| Crystal | Symmetry | Case | expt. | Functional | Volume [Å³/atom] |
|---|---|---|---|---|---|
| Hf₃CN₂ | P2₁/m | biaxial ε_∥ = -1%, (001) plane | - | PET-OMAD-S (machine-learned potential) | 11.5 |
| Hg₅SeTe₄ | Imm2 | - | - | Stillinger-Weber (force field) | 32.5 |
| K₂NaCl₃ | P3̄m1 | biaxial ε_∥ = +1.2%, (0001) plane | - | r2SCAN+D3(BJ) | 27.3 |
| 4H-Ge | P6₃/mmc | biaxial ε_∥ = +2%, (0001) plane | unstrained Ge (Fd-3m): volume = 22.64 Å³/atom (298 K, diffraction) | GFN1-xTB (tight binding) | 25.0 |
| Ga6AlSb7 | Imm2 | at 3 GPa | - | r2SCAN | 27.6 |
| KAlGeO₄ | P31c | - | - | MACE-MPA-0 (machine-learned potential) | 16.1 |
| Pt₂Ni₂GeSi₃ | Pm | under uniaxial strain of +3.6% in the [001] direction | - | PET-OMat-S (machine-learned potential) | 14.2 |
| TaWNi6 | P-6m2 | -0.8% biaxial strain in the (0001) plane | - | PBEsol | 11.6 |